Li4Pr3Ge4 (Immm, no. 71); r2SCAN meta-GGA; bulk modulus 60 GPa
Sc2AsSe (P6_3/mmc, no. 194); r2SCAN+rVV10; bulk modulus 92 GPa
Ag4CdGe2S7 (Cc, no. 9); r2SCAN meta-GGA; bulk modulus 53 GPa
Ba3Ta2O8 (R-3m, no. 166); r2SCAN meta-GGA; bulk modulus 75 GPa
AgCuCdSiSe4 (I-4, no. 82); r2SCAN+rVV10; bulk modulus 64 GPa
PbDy2Te4 (P2/m, no. 10); r2SCAN+rVV10; bulk modulus 38 GPa
Mg2HgCdSe4 (Pmn2_1, no. 31); r2SCAN+rVV10; bulk modulus 52 GPa
Bi4As2S3 (P-3m1); r2SCAN+rVV10; bulk modulus 39 GPa
Sr3In3Al2 (Cmcm, no. 63); r2SCAN meta-GGA; bulk modulus 40 GPa
MgZn2-type BaMg2; r2SCAN meta-GGA; bulk modulus 23 GPa
Zr2O(PO4)2 (Cmce); r2SCAN+rVV10; bulk modulus 163 GPa
Na2CuO2 (Immm, no. 71); r2SCAN meta-GGA; bulk modulus 74 GPa
Ca2Au3Pb2 (R-3m, no. 166); r2SCAN+rVV10; bulk modulus 63 GPa
Heusler ScAu2In; DFT (PBEsol); bulk modulus 121 GPa
LaMg5Zn2 (Immm, no. 71); r2SCAN meta-GGA; bulk modulus 47 GPa
NaCa4Ti4TaSi5O25 (P1); r2SCAN+U; bulk modulus 127 GPa
Ti3GaO (Pm-3m); r2SCAN meta-GGA; bulk modulus 144 GPa
Mg4VO5 (I4/m); r2SCAN+U; bulk modulus 171 GPa
AlVO3 (R3c); r2SCAN+U; bulk modulus 233 GPa
Mg2Al2S5 (P-3m1, no. 164); r2SCAN+rVV10; bulk modulus 47 GPa
CdRuTe4 (P2/m, no. 10); r2SCAN meta-GGA; bulk modulus 37 GPa
CdPo (F-43m, no. 216); r2SCAN meta-GGA; bulk modulus 35 GPa
MnNb3O6 (C2/m, no. 12); r2SCAN meta-GGA; bulk modulus 194 GPa
AsS (Pbcn, no. 60); r2SCAN+rVV10; bulk modulus 24 GPa; vs observed: AsS (P21/c): bulk modulus = 8.1 GPa (energy-dispersive X-ray diffraction)
Pd13Te2 (P-1, no. 2); r2SCAN meta-GGA; bulk modulus 159 GPa
α-Ga2O3 (R-3c); r2SCAN+rVV10; bulk modulus 240 GPa; vs observed: bulk modulus = 220 GPa (powder, synchrotron X-ray diffraction in a diamond-anvil cell)
CaScBi (P4/nmm, no. 129); r2SCAN+rVV10; bulk modulus 47 GPa
CdC6O4N2H2 (P2_1/c, no. 14); r2SCAN+rVV10; bulk modulus 28 GPa
HfAu (P4/nmm, no. 129); r2SCAN meta-GGA; bulk modulus 153 GPa
pyrochlore Bi2Ir2O7; r2SCAN+rVV10; bulk modulus 210 GPa
Pd5HgP (P4/mmm); r2SCAN meta-GGA; bulk modulus 164 GPa
Ti4SnSe8 (R-3m, no. 166); r2SCAN+rVV10; bulk modulus 40 GPa